First-principles data

1. TlCl (thallium chloride) [Pm-3m]: BEEF-vdW bulk modulus K 17 GPa [lab value: bulk modulus 24 GPa (adiabatic)]
2. K2Mg(CO3)2 (potassium magnesium carbonate) [R-3m]: r2SCAN+rVV10 bulk modulus K 70 GPa [lab value: bulk modulus 57 GPa (single crystal, synchrotron single-crystal XRD in a diamond-anvil cell)]